Computed values

hexagonal ordered Mg$_{0.5}$Zn$_{0.5}$O (P$\bar{6}$m2), -1.5% equibiaxial strain in (10$\bar{1}$0) / DFT (LDA) / energy relative to the unstrained structure: 3.142 meV/atom / ⟨σ$_∥$⟩ (tension positive): -2.768 GPa
rock-salt NaF (Fm-3m) / GW (G0W0 from PBE) / computed band gap: 10.28 eV [lab value: band gap = 11.6 eV (NaCl structure)]
In5P4Sb (I-4m2), -2% uniaxial strain along [100] / DFT-PBEsol / volume: 26.9 Å³/atom
orthorhombic YScIn$_2$N$_4$ (Fmmm), -1.5% uniaxial deformation along [010] / vdW-DF / volume: 13.6 Å³/atom
epsilon-InSe (P-6m2) / r2SCAN+D3(BJ)-ATM / computed band gap: 0.84 eV [lab value: band gap = 1.31 eV (4 K, near-band-edge photoluminescence peak)]
tetragonal Cs$_2$HgF$_4$ (I4/mmm), at a pressure of 2 GPa / PBE+D4 / average electron effective mass: 0.65 m_e
zinc-blende SiGe (F-43m) / HSE06@PBE / computed band gap: 1.09 eV [lab value: Si0.5Ge0.5 (alloy, amorphous): optical gap = 1.45 eV (film, hydrogenated a-Si,Ge:H, about 50 at.% Ge, glow discharge, Tauc plot)]
rhombohedral bismuth ferrite (R3c) / PBE+U (remark: not the ground state) / net magnetization: 1.00 μB/atom [lab value: BiFeO3 (perovskite): saturation moment per atom = 0.01 μB (in a saturating field, 5 K, weak ferromagnetism of canted antiferromagnet, epitaxial film, SQUID magnetometry)]